1. HfWO4 [P4/mmm], +1% biaxial strain in the (110) plane: PBEsol calculated E_g 0.0 eV
2. LaYTaNbO8 [P2], +1.5% biaxial strain in the (001) plane: PBEsol longest La–neighbour distance in the first coordination sphere 2.623 angstrom, relative change in the (001) interplanar spacing -1.126 %
3. Ti2ZrHf2O10 [R3m, #160]: r²SCAN atomic volume 10 Å^3/atom
4. CoSb2 [Pa-3]: r²SCAN (remark: doubtful: it includes the strain energy of another functional's geometry) formation energy 0.1 eV per atom; vs measured: CoSb2 (P21/c): formation enthalpy = -54 kJ/mol, or -0.187 eV/atom (298 K)
5. ScInN2 [P4/mmm]: LDA atomic volume 12 Å^3/atom
6. HgMgSe2 [P63mc]: r²SCAN (remark: doubtful: it includes the strain energy of another functional's geometry) formation energy -0.9 eV per atom
7. Sn3C2Ge [I-4m2, #119], -0.75% [110] uniaxial strain: PBE atomic volume 20 Å^3/atom
8. calcia (CaO): PBEsol atomic volume 14 Å^3/atom; vs measured: volume = 13.92 Å³/atom (300 K, diffraction)
9. TiHfPb2O6 [Pmm2, #25], under biaxial strain of -2% in the (001) plane: PBE a 3.973 angstrom, b-axis lattice constant 7.851 angstrom, cell parameter along the c axis 4.523 angstrom, mass density 8.671 g/cm3, mean nearest-neighbour (NN) spacing 2.038 angstrom, shortest O nearest-neighbour distance 1.756 angstrom
10. NiPt3Hf4Ge4 [R3m, #160]: MACE-MPA-0 (machine-learned potential) K_0 163 GPa
11. bismuth manganese trioxide (BiMnO3) [R3, #146]: r²SCAN (remark: not the ground state) maximum local spin moment 3.954 μB; vs measured: BiMnO3 (monoclinic perovskite, C2): ordered moment = 3.2 μB (for Mn, 20 K, neutron powder diffraction)
12. TiZrSr2O6 [Pmm2, #25]: rigid-ion Morse (force field) (remark: doubtful) atomic volume 13 Å^3/atom
13. Hg2Cd4SeS5 [P3m1, #156], under biaxial strain of +4.5% in the (11-20) plane: HSEsol (remark: doubtful: it includes the strain energy of another functional's geometry) total energy per atom referenced to zero strain 33.75 meV atom⁻¹
14. HfSi4CGe4 [R3m, #160], external pressure of 7.5 GPa: AM05 atomic volume 17 Å^3/atom
15. Cd6Sb3As [R-3m, #166]: PBEsol atomic volume 29 Å^3/atom
16. NiPd2Mn [Pmm2, #25]: PET-OMat-S (machine-learned potential) formation energy -0.1 eV per atom
17. Ni2Pt3Co3 [R3m, #160]: r²SCAN (remark: doubtful: it includes the strain energy of another functional's geometry) formation energy 0.0 eV per atom
18. EuSrVO4 [I4mm]: PBEsol magnetic moment per atom 1.1 μB per atom
19. Al3InO6 [R3, #146], using the GaAl3O6 cell parameters: PBE calculated min. direct gap 4.050 eV
20. AlRu8W3 [R3m, #160]: PBE DOS within ~0.4 eV of E_F 1.163 states/eV per atom
21. wurtzite gallium(III) arsenide [P63mc, #186]: HSE06+D3(BJ) calculated E_g 1.3 eV; vs measured: GaAs (phase not stated): band gap = 1.43 eV (low-temperature grown)
22. HgMg5Se5Te [P3m1, #156]: WC conduction-band effective mass 0.13 m0
23. caustic soda (NaOH) [Pbcm, #57], under biaxial strain of -0.75% in the (010) plane: mBJ (remark: doubtful) orientationally averaged effective hole mass (harmonic average) 2.362 m0
24. SnSiSe4 [C2, #5], under biaxial strain of +1% in the (001) plane: PBEsol atomic volume 31 Å^3/atom
25. Cd3Mg3S5Se [P3m1, #156], +2.25% shear deformation between [1-100] and [11-20]: HSE06@PBE calculated E_g 2.5 eV
26. AlIn4P5 [R3m, #160]: PBE a 4.147 angstrom, cell parameter along the c axis 50.85 angstrom, mass density 4.216 g/cm3, mean nearest-neighbour (NN) spacing 2.514 angstrom, shortest P nearest-neighbour distance 2.374 angstrom, longest P–neighbour distance in the first coordination sphere 2.592 angstrom
27. SnHfSe4, two-dimensional (2D) nanosheet, using the TiSnSe4 cell parameters: PBEsol DOS within ~0.2 eV of E_F 0.178 states/eV per atom
28. Ga4Al2N3P3 [P3m1], at 3 GPa: PBEsol atomic volume 15 Å^3/atom
29. NbTaC2 [P-6m2, #187], under biaxial strain of +1.2% in the (10-10) plane: PBE atomic volume 12 Å^3/atom
30. CdCaBr4 [P2/m, #10]: PBE+D3(BJ) lowest optical phonon frequency at Γ (imaginary shown as negative) 48.20 1/cm, ε_∞ (isotropic average) 3.692
31. B2 ZnMn, under biaxial strain of -3.6% in the (001) plane: r²SCAN magnetic moment per atom 0.0 μB per atom
32. SnGe3Se4, sheet: PBE (remark: doubtful) electron affinity (EA) 3.3 eV